1. Hf3SiO8 in P2/m, at 3 GPa: WC volume 11 Å³ per atom
2. Cd2Zn2S3Se in P3m1, No. 156, uniaxial strain ∥ [0001]: +0.5%: PBE+D4 volume 23 Å³ per atom
3. rutile-type ZrO2 in P42/mnm, +1.2% biaxial strain in the (100) plane: DFT-r2SCAN volume 13 Å³ per atom [measured: unstrained ZrO2 (P21/c): volume 11.74 Å³/atom (diffraction)]
4. ordered Mg0.5Zn0.5O in P3m1, No. 156, uniaxial strain ∥ [0001]: +0.75%: DFT-PBEsol volume 12 Å³ per atom
5. aluminium vanadate in P-421m, No. 113: PET-OMat-S (machine-learned potential) volume 10 Å³ per atom
6. HfSnO4 in Cmmm, No. 65: DFT (LDA) volume 12 Å³ per atom
7. Sn3Si in P-4m2, +1.6% uniaxial strain along [110]: WC volume 31 Å³ per atom
8. WMo in Cmmm, +1.5% biaxial strain in the (010) plane: DFT-PBE volume 16 Å³ per atom